Calculations on titanium tin carbide MAX phase in P63/mmc, No. 194 with r2SCAN+rVV10 yield a volume of 14.8 Å³ per atom.
Calculations on InBr3 in C2/m with rVV10 yield a volume of 31.7 Å³ per atom. Experimentally, it has a volume of 30.33 Å³/atom (diffraction).
Calculations on barium nickel tantalate in P-3m1, No. 164 with r2SCAN+D4 yield a volume of 13.5 Å³ per atom. Experiment gives Ba3NiTa2O9 (P-3m1) a volume of 13.53 Å³/atom (diffraction).
Calculations on Ba3Dy2P4S16 in Pbcn, No. 60 with PBE0 yield a volume of 25.5 Å³ per atom. Measurements on Ba3Dy2P4S16 (Pbcn) find a volume of 24.72 Å³/atom (293 K, diffraction).
With r2SCAN, we obtain for Ti2AlN in P63/mmc a volume of 13.1 Å³ per atom.
With HSEsol, we obtain for GdAg2 in I4/mmm, No. 139 a volume of 21.3 Å³ per atom. Experiment gives GdAg2 (I4/mmm) a volume of 21.84 Å³/atom (diffraction).
With vdW-DF3-opt2, we obtain for dichromium nitride in P-31m, No. 162 a volume of 9.5 Å³ per atom. In experiments on it, the volume is 9.97 Å³/atom (diffraction).
With PBE, we obtain for marcasite-type ruthenium diphosphide in Pnnm, No. 58 a volume of 14.7 Å³ per atom. As measured, it has a volume of 14.42 Å³/atom (diffraction).
With RPBE, we obtain for Bi2I4O13 in P212121, No. 19 (remark: it relaxed far from the starting structure) a volume of 20.2 Å³ per atom. As measured, it has a volume of 15.62 Å³/atom (163 K, diffraction).
Calculations on α-quartz GeO2 in P3121 with LAK yield a volume of 13.8 Å³ per atom. In the lab, GeO2 (P3121) shows a volume of 13.53 Å³/atom (diffraction).
Calculations on Ag3PO4 in P-43n with revTPSS yield a volume of 13.6 Å³ per atom. As measured, Ag3PO4 (P-43n) has a volume of 13.68 Å³/atom (diffraction).
With HSE06+D3, we obtain for triclinic zinc molybdate (remark: D3 may have made this false) a volume of 14.1 Å³ per atom. In the lab, it shows a volume of 14.27 Å³/atom (diffraction).